Computed values

Formula & Symmetry & System & Theory & Remark & Result & experiment \\
\hline
BaAl2HfO6 & No. 121 & - & DFT-PBE & - & electron effective mass m* 1.71 m_e & - \\
Mg3ZnO4 & No. 160 & biaxially strained by +2% in the (0001) plane & MACE-MPA-0 (machine-learned potential) & - & strain-induced change in total energy 8.347 meV per atom; mean in-plane normal stress in the tension-positive convention 6.559 GPa & - \\
AuCu2AsTe4 & No. 111 & - & TPSS & doubtful: it includes the strain energy of another functional's geometry & heat of formation 0.09 eV per atom & - \\
InSbSe3 & R3m & at 8 GPa & PET-OMAD-S (machine-learned potential) & - & V/N 21.9 Å³/atom & - \\
rhombohedral MoS2 & - & biaxially strained by +1.5% in the (0001) plane & PBE+D3(BJ) & - & V/N 17.5 Å³/atom & unstrained MoS2 (R3m): volume 17.61 Å³/atom (diffraction) \\
face-centered cubic Ag & - & ε_[001] = +2%, uniaxial & SCC-DFTB (tight binding) & - & D(E) averaged from about 0.2 eV below to about 0.2 eV above EF 0.337 states/eV per atom; Fermi-surface average of vF 11.66 10⁵ m/s; strain-induced change in total energy 0.338 meV per atom; stress along the uniaxial loading direction (positive for tension) 0.408 GPa & - \\
TaMoTe4 & No. 187 & - & rev-vdW-DF2 & - & mass density 8.356 g/cm^3; mean nearest-neighbour (NN) spacing 2.768 Å; lattice constant a 3.606 Å; cell length c 13.89 Å; mean distance between the tellurium site and the 3 closest atoms 2.768 Å & - \\
Hf2Zr3O10 & No. 166 & under 2 GPa & DFT-PBEsol & - & V/N 10.6 Å³/atom & - \\
In3GaTe4 & - & isolated sheet, ε_biax = +1.5% in plane & DFT (LDA) & - & CBM depth below vacuum 4.63 eV & - \\
CoRh2NiAl4 & No. 107 & - & SevenNet-l3i5 (machine-learned potential) & - & C44 73.18 GPa; isotropic Poisson ratio (VRH) 0.366; longitudinal sound speed in the polycrystalline material 5.955 km/s; isotropic aggregate VS 2.739 km/s; Debye temperature derived from elastic moduli 392.2 K & - \\
Nb2WSnSe8 & No. 44 & - & PBE+D3(BJ) & - & V/N 22.1 Å³/atom & - \\
ilmenite-type MgSnO3 & R-3 & at 5 GPa & DFT-r2SCAN & - & mass density 5.790 g/cm^3; mean nearest-neighbour (NN) spacing 2.021 Å; shortest interatomic distance involving Sn 2.018 Å & - \\
LaSc2F9 & No. 65 & - & DFT-PBEsol & doubtful & electron effective mass m* 3.12 m_e & - \\
NaAuTe & No. 194 & ε_[0001] = -0.5%, uniaxial & DFT-PBE & - & V/N 27.6 Å³/atom & unstrained NaAuTe (P63/mmc): volume 25.54 Å³/atom (diffraction) \\
RhAgCd2 & No. 225 & - & PET-OMat-S (machine-learned potential) & - & heat of formation -0.08 eV per atom & - \\
Cd2SSe & No. 160 & - & DFT-PBEsol & - & theoretical minimum direct band gap 0.601 eV & - \\
In3Al2P5 & No. 160 & - & GFN1-xTB (tight binding) & - & C44 24.88 GPa; isotropic Poisson ratio (VRH) 0.318; Vickers hardness HV from an empirical formula 4.245 GPa; longitudinal sound speed in the polycrystalline material 5.276 km/s; isotropic aggregate VS 2.726 km/s; Debye temperature derived from elastic moduli 313.7 K & - \\
CaMgBiF & No. 129 & - & DFT (LDA) & - & harmonic mean of the directional hole effective masses 0.367 m_e & - \\
HfZr2Nb2N5 & No. 8 & ε_[010] = +3%, uniaxial & DFT-PBEsol & - & D(E) averaged from about 0.2 eV below to about 0.2 eV above EF 0.328 states/eV per atom; stress along the uniaxial loading direction (positive for tension) 10.54 GPa & - \\
Mn2P & No. 189 & - & DFT-PBE & - & lattice constant a 6.073 Å; cell length c 3.258 Å; mass density 6.743 g/cm^3; mean nearest-neighbour (NN) spacing 2.320 Å & a = 6.081, c = 3.46 Å (Fe2P type), density 6.33 g/cm³ \\
ScGaO3 & No. 155 & biaxially strained by -2.4% in the (0001) plane & DFT-PBE & - & lowest optical phonon frequency at Γ (imaginary shown as negative) 162.9 cm^-1 & - \\
NbWO4 & Cmmm & - & DFT-PBEsol & - & V/N 11.3 Å³/atom & - \\
InGa3Sb4 & Pmm2 & +3.6% shear strain between [001] and [100] & PET-OMAD-S (machine-learned potential) & - & strain-induced change in total energy 3.878 meV per atom; shearing stress (τ) 1.141 GPa & - \\
WMoSSe3 & No. 156 & ε_[11-20] = +1.6%, uniaxial & PBE+D3(BJ) & - & lattice constant a 3.251 Å; cell length c 25.14 Å; mass density 7.844 g/cm^3; mean nearest-neighbour (NN) spacing 2.486 Å; smallest first-neighbour distance of sulfur 2.409 Å; largest S–ligand distance in the first coordination shell 2.428 Å & - \\
WSeTe & No. 156 & - & optB88-vdW & doubtful & D(E) averaged from about 0.2 eV below to about 0.2 eV above EF 0.335 states/eV per atom & - \\
Ru2CuNi & No. 47 & - & DFT-PBEsol & - & D(E) averaged from about 0.2 eV below to about 0.2 eV above EF 1.157 states/eV per atom; Fermi-surface average of vF 3.348 10⁵ m/s & - \\
Ni4AgCuSn2 & No. 123 & - & PET-OMat-S (machine-learned potential) & - & C44 82.96 GPa; isotropic Poisson ratio (VRH) 0.404; longitudinal sound speed in the polycrystalline material 4.344 km/s; isotropic aggregate VS 1.748 km/s; Debye temperature derived from elastic moduli 244.4 K & - \\
SrPbZr2O6 & No. 25 & biaxially strained by +1.6% in the (010) plane & DFT-PBEsol & doubtful & harmonic mean of the directional hole effective masses 1.878 m_e & - \\
W4GeSi7 & No. 6 & biaxially strained by -0.8% in the (001) plane & DFT-PBE & - & largest Ge–ligand distance in the first coordination shell 2.686 Å; strain along the (001) plane normal 0.304 % & - \\
BiAsTa2O4S4 & - & isolated sheet & DFT-HSE06 & - & theoretical E_gap 3.20 eV & - \\
Sr2BiTaO6 & No. 25 & - & DFT (LDA) & - & theoretical E_gap 1.69 eV & - \\
β-GaS & P63/mmc & +4.5% biaxial strain in the (0001) plane, other dimensions held & PBE+D3 & without LO-TO splitting & ω_max(Γ) 331 cm^-1 & unstrained GaS (β, P63/mmc): highest zone-centre phonon 360.6 cm⁻¹ (single crystal, 298 K, A1g, highest Raman-active mode, Raman scattering) \\